First-principles data

[r2SCAN meta-GGA] NiAu2Sn2 (space group P-6m2): E_f = -0.06 eV/atom
[r2SCAN meta-GGA] Sc3S4 (space group C2/m): mean atomic volume = 20.2 Å³/atom
[PET-OMAD-S (machine-learned potential)] wolframite-type ScTaO4 (space group P2/c): mean atomic volume = 11.6 Å³/atom
[rVV10] HfZrS3Te (space group P3m1), (0001) plane strained biaxially by +0.75% (remark: without LO-TO splitting): highest phonon wavenumber at q = 0 (without LO–TO splitting) = 309 1/cm
[rigid-ion Morse (force field)] monoclinic ZrO2 (space group P21/c), at 5 GPa: mean atomic volume = 11.5 Å³/atom [measured: ZrO2 (P21/c) at ambient pressure: volume 11.70 Å³/atom (diffraction)]
[vdW-DF-C09] InGa6P4Sb3 (space group Cm) (remark: doubtful: it includes the strain energy of another functional's geometry): E_f = -0.18 eV/atom
[BEEF-vdW] CdSnSTe (space group Cm): calculated bandgap energy = 1.13 eV
[r2SCAN meta-GGA] FrInSe2 (space group R-3m): volumetric mass density = 6.533 g/cc, mean nearest-neighbour distance = 3.022 Å, unit-cell edge length a = 4.150 Å, c-axis lattice parameter = 25.35 Å, average In-site bond length (6 nearest neighbors) = 2.815 Å
[TM] TaNb2C3 (space group P-62c): E_f = -0.17 eV/atom
[r2SCAN meta-GGA] LaAgSn (space group F-43m) (remark: without LO-TO splitting): highest phonon wavenumber at q = 0 (without LO–TO splitting) = 133 1/cm
[AM05] BaGa2Sb (space group P4mm): E_f = -0.44 eV/atom
[HSE06 hybrid DFT] Zr6CuIn (space group Pm-3): calculated bandgap energy = 0.00 eV
[HSE06 hybrid DFT] Rb2SeI6 (space group Fm-3m): volumetric mass density = 4.348 g/cc, mean nearest-neighbour distance = 3.081 Å, unit-cell edge length a = 11.56 Å, average first-shell bond length around the I site = 2.794 Å
[DFT (PBEsol)] Mg2SiO4 (space group P-3m1) (remark: without LO-TO splitting): highest phonon wavenumber at q = 0 (without LO–TO splitting) = 957 1/cm [measured: Mg2SiO4 (Fd-3m): highest zone-centre phonon 834 cm⁻¹ (Raman)]
[optPBE-vdW] MgScPt (space group I4mm): N(E) within ~0.2 eV of EF = 0.370 states/eV per atom, mean Fermi velocity ⟨vF⟩ = 4.859 10⁵ m/s, VRH shear modulus G = 34.46 GPa, Young's modulus (Voigt–Reuss–Hill average) = 90.68 GPa, C11 = 124.8 GPa, C12 = 85.03 GPa
[r2SCAN meta-GGA] ScMoN3 (space group Cmcm): E_f = -1.02 eV/atom